Computed values

Q: What does r2SCAN give for Hf3 N6 Si2 (space group P63/mmc)?
A: The bulk modulus B_0 is 271 GPa.

Task: estimate the r2SCAN+U result for O8 V3 Zn1 (space group C2/c).
Answer: atomic volume 12 Å^3/atom
In experiments on O8 V3 Zn1 (Iba2), the volume is 12.44 Å³/atom (diffraction).

Task: estimate the r2SCAN+rVV10 result for In2 Mg3 Te4 (space group P-3m1).
Answer: formation energy per atom -0.7 eV per atom

Task: estimate the PBEsol result for Hf1 O3 Pb1 (space group Pbam) (compare: mixture).
Answer: GGA-PBEsol atomic volume 13.92 Å^3/atom and PBEsol formation energy -2.571 eV per atom
Experiment gives Hf1 O3 Pb1 (Pbam) a volume of 14.12 Å³/atom (diffraction).

Task: estimate the HSE06 result for Al3 Co1 O6 (space group Cm).
Answer: calculated band gap 4.2 eV

Task: estimate the r2SCAN+rVV10 result for Al16 In15 Sb31 Tc1 Te1 (space group Cm).
Answer: mass density 5.06 g/cm^3, signed distance to the hull of all other phases (positive above) 59 meV/atom and cohesive energy 3.23 eV per atom

Q: What does r2SCAN give for HfFeAs (space group Pnma)?
A: The shear modulus is 77 GPa and the Young's modulus E is 196 GPa.

Q: What does r2SCAN give for Au3 In7 (space group Im-3m)?
A: The net spin moment is 0.0 Bohr magnetons per atom.

Q: What does r2SCAN give for S4 Si1 Zr3 (space group R-3m)?
A: The atomic volume is 23 Å^3/atom.

Task: estimate the r2SCAN result for Pb4La4Th5O20 (space group Cmcm).
Answer: calculated band gap 2.5 eV

Q: What does a learned potential, on slabs that it relaxed and DFT didn't give for In2 S3 (space group Ia-3)?
A: The mean surface energy γ of the equilibrium morphology (slabs relaxed by ML force field, not by DFT) is 0.45 J m-2, the percentage area of the dominant form in the equilibrium habit, from slabs optimised with a machine-learned interatomic potential and not DFT is 98 %, the equilibrium morphology flatness from MLFF-optimised slabs without DFT re-optimisation is 1, the elongation of the Wulff construction from slabs optimized with a machine learning interatomic potential but not with DFT is 1 and the sphericity of the equilibrium crystal shape from slabs relaxed with a machine-learning potential rather than DFT is 0.86.

Q: What does r2SCAN give for the (0001) surface plane of N8 Ta3 Ti2 W2 (space group P63/mmc)?
A: The E_surf is 0.1 J m-2.